Calculated properties

Q: What does r2SCAN+U+rVV10 give for the manganese(II) chloride (3 1 1) surface [Fd-3m]?
A: The surface energy is 0.40 J/m².

Q: What does r²SCAN give for the cadmium metagermanate perovskite (2 1 0) surface?
A: The surface energy is 1.04 J/m².

Q: What does r²SCAN give for I2Y [R3m]?
A: The largest atomic moment is 0.38 μB, the magnetisation is 0.00 T and the lead of parallel spins over the best other order is -4.7 meV per magnetic atom.

Task: estimate the a fit to the RPA's screening (on r2SCAN's bands) result for LaNa2S4Sb [C2].
Answer: inverse range of the screening 1.20 Å⁻¹

Task: estimate the HSE result for silica [Pm].
Answer: calculated least direct gap 7.55 eV
In the lab, SiO2 (P42/mnm) shows an optical gap of 8.75 eV (single crystal, 290 K, optical absorption threshold).

Q: What does HSE give for lutetium niobate [I41/amd]?
A: The volume is 14.1 Å³ per atom.

Q: What does r2SCAN, from the optical spectrum give for B4MoRe3 [P3m1] (wavelength: 633, thickness: 10)?
A: The plasma energy of the free electrons is 4.99 eV.

Q: What does Boltzmann equation in PET-MAD, on a structure that the potential relaxed and DFT didn't give for Au7Ga3IrO14Rh3 [P63] (temperature: 300, grain: 50)?
A: The mean lattice thermal conductivity at 300 K by the Boltzmann equation in a learned potential is 15.85 W/(m K), the lattice thermal conductivity in its best direction at 300 K by the Boltzmann equation in a learned potential is 18.78 W/(m K), the lattice thermal conductivity in its worst direction at 300 K by the Boltzmann equation in a learned potential is 14.39 W/(m K), the ratio of the best direction's lattice thermal conductivity to the worst's at 300 K by the Boltzmann equation in a learned potential is 1.30, the mean lattice thermal conductivity with one isotope of each element at 300 K by the Boltzmann equation in a learned potential is 16.33 W/(m K) and the mean width of the phonons, as a share of their frequency, at 300 K by the Boltzmann equation in a learned potential is 1.05 %.

Q: What does r²SCAN give for HfN2Ta2 [R-3m]?
A: The formation energy is -1.29 eV per atom.

Q: What does DD-r2SCANH give for B2BeO4 [Pna21]?
A: The calculated band gap is 12.57 eV.

Q: What does GGA-PBEsol give for Ba16NiSi29Zn2 [Pmm2]?
A: The density is 4.56 g/cm³, the energy above competing phases is 25 meV/atom and the states at Fermi level is 0.49 per eV per atom.

Task: estimate the r²SCAN result for gallium nitride [P3m1] (carriers: holes, per-atom: 0.05).
Answer: superconducting temperature with 0.05 holes per atom in r2SCAN 2.6 K, superconducting temperature by anisotropic theory with 0.05 holes per atom in r2SCAN 2.6 K, electron-phonon coupling λ with 0.05 holes per atom in r2SCAN 0.46 and logarithmic mean energy of the phonons that couple with 0.05 holes per atom in r2SCAN 29.3 meV

Task: estimate the r²SCAN result for La4O13RaSi3 [P63].
Answer: formation energy -3.51 eV per atom

Q: What does r²SCAN give for Al2N4W [R-3] (temperature: 300)?
A: The lattice thermal conductivity in its best direction at 300 K by the Boltzmann equation in r2SCAN is 48.58 W/(m K), the mean lattice thermal conductivity with one isotope of each element at 300 K by the Boltzmann equation in r2SCAN is 34.38 W/(m K), the share of the heat-carrying phonons' scattering that is by four-phonon collisions at 300 K by the Boltzmann equation in r2SCAN is 2.4 %, the free path beyond which half of the heat is carried at 300 K by the Boltzmann equation in r2SCAN is 325.8 nm, the lattice thermal conductivity along a at 300 K by the Boltzmann equation in r2SCAN is 26.39 W/(m K) and the lattice thermal conductivity along b at 300 K by the Boltzmann equation in r2SCAN is 26.39 W/(m K).

Q: What does GGA-PBEsol give for Ti3O4F [Cmcm]?
A: The density is 3.99 g/cm³, the energy above competing phases is 164 meV/atom and the states at Fermi level is 0.62 per eV per atom.

Task: estimate the r²SCAN result for OsSiTi6 [Pm-3].
Answer: largest atomic moment 0.47 μB, magnetisation 0.37 T, size of the spin polarisation at Fermi level 10 % and lead of parallel spins over the best other order 12 meV per magnetic atom